NiGe in P213 by LDA => atomic volume 12.3 Å³ per atom; vs measured: NiGe (Pnma): volume = 13.40 Å³/atom (diffraction)
ordered LaOCl0.5I0.5 in P4mm by PBEsol => atomic volume 22.1 Å³ per atom
BeCd3S2Se2 in R3m by PET-OMAD-S (machine-learned potential) => atomic volume 23.5 Å³ per atom
Mg5PdZn in P4/mmm by r2SCAN => atomic volume 19.9 Å³ per atom
K2NiF4-type Ba2ZrO4, -1.5% (001) biaxial strain by rVV10 => atomic volume 17.0 Å³ per atom; vs measured: unstrained Ba2ZrO4 (I4/mmm): volume = 17.16 Å³/atom (diffraction)
SrIr2Ge2 in Fmmm by r2SCAN => atomic volume 19.0 Å³ per atom
Na2Cd2F4BrCl in I4mm by PBEsol => atomic volume 19.7 Å³ per atom
InBSb2 in P-4m2 by HSE12s => atomic volume 25.5 Å³ per atom
TaWSe3S in Pm, +0.75% (001) biaxial strain by r2SCAN+D3(BJ) => atomic volume 20.7 Å³ per atom
Fe2GaB2 in Cmmm by HSE06 => atomic volume 9.2 Å³ per atom
chalcopyrite CuInSe2, +2.4% (110) biaxial strain by r2SCAN0 => atomic volume 25.1 Å³ per atom; vs measured: unstrained CuInSe2 (I-42d): volume = 24.26 Å³/atom (diffraction)
Mg2HgBN3 in P63/mmc by LDA => atomic volume 13.8 Å³ per atom
Na3TeO3F3 in R3 by PBEsol => atomic volume 13.6 Å³ per atom
LiTaF6 in C2/m by PBEsol => atomic volume 15.0 Å³ per atom
ordered Al0.25Ga0.75As0.5Sb0.5 in C2 by HSE06 => atomic volume 25.8 Å³ per atom
Y3Sc2Ga2N7 in I4/mmm by PBEsol => atomic volume 12.3 Å³ per atom